Computed values

When LaZnAsSe (R-3m) is calculated with r2SCAN+rVV10 (remark: without LO-TO splitting), the highest-frequency Γ mode without LO–TO splitting is 202 cm^-1.

We ran DFT (r2SCAN) on HfNb(PO4)3 (R3c) (remark: signs depend on the cell's orientation) and found that its e15 component of the piezoelectric stress tensor is 0.01 C m⁻², its e22 component of the piezoelectric stress tensor is 0.06 C m⁻², its e31 component of the piezoelectric stress tensor is 0.06 C m⁻² and its e33 component of the piezoelectric stress tensor is -0.04 C m⁻².

We ran DFT (r2SCAN) on V2Cr2C3 (C2/m) and found that its lattice vibrational free energy at 50 K is 79 meV atom⁻¹, its lattice vibrational free energy at 100 K is 78 meV atom⁻¹, its lattice vibrational free energy at 200 K is 72 meV atom⁻¹, its lattice vibrational free energy at 298 K is 60 meV atom⁻¹, its lattice vibrational free energy at 600 K is -11 meV atom⁻¹ and its lattice vibrational free energy at 1000 K is -158 meV atom⁻¹.

When lanthanum magnesium zinc phosphide (LaMg2ZnP3) (P6_3/mmc) is calculated with DFT (r2SCAN), the E_form is -1.0 eV/atom.

We ran DFT (r2SCAN) on BaZnBe2(BO3)2F2 (P-3) (T/K = 300) and found that its a-axis phonon thermal conductivity κ_ph is 6.1 W m-1 K-1, its LTC along the b-axis is 6.1 W m-1 K-1 and its phonon thermal conductivity parallel to c is 2.3 W m-1 K-1.

We ran DFT (r2SCAN) on lithium hafnium fluoride (Li2HfF6) (P-31m) and found that its lattice vibrational free energy at 50 K is 55 meV atom⁻¹, its lattice vibrational free energy at 100 K is 53 meV atom⁻¹, its lattice vibrational free energy at 200 K is 43 meV atom⁻¹, its lattice vibrational free energy at 298 K is 24 meV atom⁻¹, its lattice vibrational free energy at 600 K is -71 meV atom⁻¹ and its lattice vibrational free energy at 1000 K is -255 meV atom⁻¹.

When LaIrGe3 (I4mm) is calculated with PBEsol + spin-orbit coupling, the plasma energy ħω_p is 3.6 eV, the rms electron speed at E_F is 0.57 ×10⁶ m/s, the electron–phonon coupling-weighted log-average phonon energy ħω_log is 15 meV, the root-mean-square phonon energy ħω_2 weighted by electron–phonon coupling is 18 meV, the λ⟨ω²⟩ is 95 meV² and the phonon energy ħω where cumulative λ(ω) reaches λ/2 is 14 meV.

We ran HSE06 + spin-orbit coupling on holes in Mg6SnO8 (Fm-3m) and found that its Seebeck coefficient S at T = 300 K and doping concentration 1e+18 cm⁻³ is 753 μV/K, its Seebeck coefficient S at T = 300 K and doping concentration 1e+19 cm⁻³ is 554 μV/K, its Seebeck coefficient S at T = 300 K and doping concentration 1e+20 cm⁻³ is 356 μV/K and its Seebeck coefficient S at T = 300 K and doping concentration 1e+21 cm⁻³ is 158 μV/K.

We ran DFT (r2SCAN) on AgCuCdSiTe4 (I-4) and found that its fixed-lattice el-ph contribution to dE_g/dT at 300 K is -0.13 meV/K, its electron-phonon zero-point renormalization of the band gap (fixed lattice) is -23 meV and its fixed-lattice el-ph ΔE_g(300 K) including ZPR is -51 meV.

We ran r2SCAN+rVV10 on the Ba-Mg-Bi compound BaMg2Bi2 (P-3m1) (T/K = 300) and found that its frequency at which the normalised accumulated lattice thermal conductivity reaches 50% is 50 cm^-1 and its frequency at which the normalised accumulated lattice thermal conductivity reaches 90% is 74 cm^-1.

When yttrium copper tin sulfide (Y3CuSnS7) (P6_3) is calculated with DFT (r2SCAN), the cell volume per atom is 21 Å³ per atom.

When CuInP2Se6 (P-31c) is calculated with r2SCAN+rVV10, the energy above hull (E_hull) is 13 meV atom⁻¹, the E_coh per atom is 3.30 eV/atom and the D_calc is 5.07 g/cm^3.

When strontium calcium telluride (Sr4CaTe5) (I4/mmm) is calculated with r2SCAN and r2SCAN+rVV10, the highest polar LO phonon frequency is 194 cm^-1.

When LaBS3 (Pna21) (at 300 K) is calculated with DFT (r2SCAN), the frequency at which the normalised accumulated lattice thermal conductivity reaches 50% is 41 cm^-1 and the frequency at which the normalised accumulated lattice thermal conductivity reaches 90% is 101 cm^-1.

When ZnP2 (P41212) is measured, the thermal conductivity is 14 W/(m K) (single crystal, 300 K). We ran DFT (r2SCAN) on β-ZnP2 (P21/c) (at 300 K) and found that its phonon thermal conductivity (κ_ph) is 18 W m-1 K-1, its isotopically pure lattice thermal conductivity is 19 W m-1 K-1, its lattice thermal conductivity including grain-boundary scattering (100 nm grains) is 5.3 W m-1 K-1, its thermal diffusivity α (lattice only) is 10 mm²/s, its constant-volume heat capacity is 1.81 MJ/(m³ K) and its mode-heat-capacity-weighted average anharmonic linewidth as a percentage of frequency is 0.86.

When Ba2V(BO3)2 (C2/m) is calculated with r2SCAN+U, the mean on-site force constant Φ_ii of Ba is 117 N/m, the mean on-site force constant Φ_ii of V is 201 N/m, the mean on-site force constant Φ_ii of B is 589 N/m and the mean on-site force constant Φ_ii of O is 284 N/m.

We ran r2SCAN+U on Lu2Co(SO4)2(TeO3)2 (P-1) (at 600 K) and found that its a-axis phonon thermal conductivity κ_ph is 1.6 W m-1 K-1, its LTC along the b-axis is 1.0 W m-1 K-1 and its phonon thermal conductivity parallel to c is 1.1 W m-1 K-1.

When Sr2HfO4 (P42/ncm) is calculated with DFT (r2SCAN), the mean on-site force constant Φ_ii of Sr is 114 N/m, the mean on-site force constant Φ_ii of Hf is 397 N/m and the mean on-site force constant Φ_ii of O is 163 N/m.

When sodium niobium fluoride (Na2NbF6) (P4_2/mnm) is calculated with r2SCAN and HSE06 (remark: has imaginary modes), the clamped-ion dielectric permittivity ε(∞) is 1.99, the RI is 1.41, the double refraction is 0.016, the below-gap reflectance is 0.029, the electronic polarizability is 7.58 Å³ per formula unit and the highest polar LO phonon frequency is 617 cm^-1.

We ran r2SCAN+rVV10 on UP2S7 (Fddd) (at 300 K) and found that its single-grain lattice thermal conductivity κ_l (a axis, 100 nm grain) is 0.60 W m-1 K-1, its single-grain lattice thermal conductivity κ_l (b axis, 100 nm grain) is 0.89 W m-1 K-1 and its lattice contribution to the thermal conductivity along c within one grain of size 100 nm is 1.1 W m-1 K-1.

We ran DFT (r2SCAN) on strontium copper oxide (Sr2Cu2O5) (Pbam) (T/K = 300) and found that its force from third-order IFCs as % of that from second-order IFCs at classical thermal displacements is 21, its percentage share of four-phonon interactions in the scattering of heat-conducting phonons is 10 and its percentage contribution of tunneling to thermal conductivity is 13.

When I-Cu2WSe4 is calculated with HSE06 + spin-orbit coupling, the intrinsic carrier concentration at 900 K is 2.9e+15 per cm³.

We ran r2SCAN + spin-orbit coupling on valence-band holes in Ag2Al2TeSe3 (C2) and found that its peak relaxation-time-normalized power factor at 300 K is 15 ×10¹⁰ W/(m K² s), its peak relaxation-time-normalized power factor at 600 K is 27 ×10¹⁰ W/(m K² s) and its peak relaxation-time-normalized power factor at 900 K is 32 ×10¹⁰ W/(m K² s).

We ran HSE06 + spin-orbit coupling on valence-band holes in barium palladium aluminum oxide (Ba3PdAl10O20) (C2/m) and found that its Seebeck coefficient S at T = 300 K and doping concentration 1e+18 cm⁻³ is 684 μV/K, its Seebeck coefficient S at T = 300 K and doping concentration 1e+19 cm⁻³ is 486 μV/K, its Seebeck coefficient S at T = 300 K and doping concentration 1e+20 cm⁻³ is 286 μV/K and its Seebeck coefficient S at T = 300 K and doping concentration 1e+21 cm⁻³ is 73 μV/K.